First-principles data

When Li3In2CoO6 (C2/m, No. 12) is calculated with GGA-PBEsol, the calculated direct band gap is 1.277 eV.
Experimentally, BaTiO3 (Pm-3m) has a band gap of 3.41 eV (thermal gap from high-temperature equilibrium conductivity (above 600 C), conductivity minimum vs PO2). We ran BLYP on cubic BaTiO3 and found that its calculated direct band gap is 1.870 eV.
When In2GaP3 (Cm, No. 8) is calculated with GW (G0W0@PBEsol), the calculated direct band gap is 1.494 eV.
We ran r²SCANh on GaAl5P3As3 (P3m1, No. 156) (pressurized to 1 GPa) and found that its calculated direct band gap is 2.572 eV.
In the lab, Mg0.25Zn0.75O (alloy, wurtzite, P63mc) shows a band gap of 3.8 eV (film, 300 K, optical absorption). We ran r²SCAN+rVV10 on ordered Mg0.25Zn0.75O (P-4m2, No. 115) ([110] axis strained uniaxially by +3%) and found that its calculated direct band gap is 1.622 eV.
When InCl3 (R-3c, No. 167) is calculated with r²SCAN, the calculated direct band gap is 2.638 eV.
We ran HSE on Hf2ZrSiO8 (I-4m2, No. 119) (-1.5% biaxial strain parallel to (001)) and found that its calculated direct band gap is 5.867 eV.
When Sr2HfPbO6 (Fm-3m, No. 225) is calculated with HSE, the calculated direct band gap is 4.283 eV.
Experiment gives unstrained SiC (cubic, F-43m) a smallest direct gap of 6.0 eV (300 K). When SiC (P3m1) (-1.2% biaxial strain in the (10-10) plane) is calculated with GGA-PBEsol, the calculated direct band gap is 2.698 eV.
When K2BiCPO7 (P2_1/m, No. 11) ([100] axis strained uniaxially by +4.5%) is calculated with GGA-PBEsol, the calculated direct band gap is 4.006 eV.
We ran HSE on P2Te3 (Pnma, No. 62) and found that its calculated direct band gap is 0.690 eV.
When ordered Mg0.4Hg0.6Te (Imm2, No. 44) is calculated with PBE0@PBE, the calculated direct band gap is 1.736 eV.